Calculated properties

B2 CuPd by r²SCAN -> avg. Fermi velocity vF 4.318 10⁵ m/s, free-carrier plasma energy averaged over all directions 5.968 eV, direction-averaged ρλ 9.934 10⁻¹⁶ Ω m²
L12 Pd3La by MACE-MPA-0 (machine-learned potential) -> lowest zone-centre optic mode frequency (negative when imaginary) 78.44 cm⁻¹
fluorite-type SrCl2, +0.5% equibiaxial strain in (110) by PBEsol (remark: without LO-TO splitting) -> highest optical phonon frequency at Γ 180 cm⁻¹
NbHf2CN2 (space group I4mm) by PBEsol -> elastic stiffness coefficient c33 623.0 GPa, elastic stiffness coefficient c44 138.8 GPa, VRH Poisson's ratio 0.243, isotropic aggregate VP 6.652 km s⁻¹, transverse wave speed cT in a polycrystalline solid 3.877 km s⁻¹, Debye temperature from elastic constants 570.2 K
KO3Br (space group R3m) by r²SCAN -> V/N 17 Å3/atom [measured: volume = 16.95 Å³/atom (diffraction)]
YP (space group Fm-3m) by AM05 -> theoretical bandgap 0.0 eV [measured: band gap = 1.0 eV]
B2 AlCo, +0.75% [110] uniaxial strain by EAM (force field) -> ΔE vs. the undeformed cell 0.520 meV per atom, uniaxial stress (tension positive) 2.052 GPa
Bi2Pt (space group Pa-3), in the PtSb2 lattice by LDA -> theoretical bandgap 0.0 eV [measured: unstrained Bi2Pt (β, Pa-3): band gap = 0 eV (a metal, no gap)]
ordered Cd0.5Hg0.5S (space group P-4m2) by PET-OMAD-S (machine-learned potential) -> V/N 25 Å3/atom
rock-salt TiC (space group Fm-3m), +3.38% shear strain between [110] and [001] by r²SCAN -> DOS within ~0.2 eV of EF 0.135 states/eV per atom, free-carrier plasma energy averaged over all directions 3.850 eV, direction-averaged ρλ 22.64 10⁻¹⁶ Ω m², ΔE vs. the undeformed cell 6.472 meV per atom, τ 6.185 GPa
argutite (GeO2), -2.4% equibiaxial strain in (001) by rigid-ion Morse (force field) -> ΔE vs. the undeformed cell 18.41 meV per atom, average in-plane normal stress (+ tensile, − compressive) -13.67 GPa
graphite (C) (space group P63/mmc), +1% (0001) biaxial strain, out-of-plane dimension fixed by rev-vdW-DF2 -> mean nearest-neighbour distance 1.437 Å, minimum first-shell distance around C 1.437 Å, longest C–neighbour distance in the first coordination sphere 1.437 Å
zinc-blende AlP (space group F-43m) by GW (G0W0@PBE) -> theoretical bandgap 2.4 eV [measured: band gap = 2.45 eV (zincblende, 298 K, indirect)]
TaWC (space group R3m) by r²SCAN -> V/N 13 Å3/atom
Cu2CoTi (space group P4mm) by r²SCAN (remark: doubtful) -> DOS within ~0.2 eV of EF 0.526 states/eV per atom
Al2CuNi (space group P4/mmm) by PBEsol -> direction-averaged ρλ 10.89 10⁻¹⁶ Ω m², basal-plane ρλ 10.07 10⁻¹⁶ Ω m², ρ × λ parallel to the c axis 13.02 10⁻¹⁶ Ω m², VRH Poisson's ratio 0.304, isotropic aggregate VP 6.402 km s⁻¹, transverse wave speed cT in a polycrystalline solid 3.399 km s⁻¹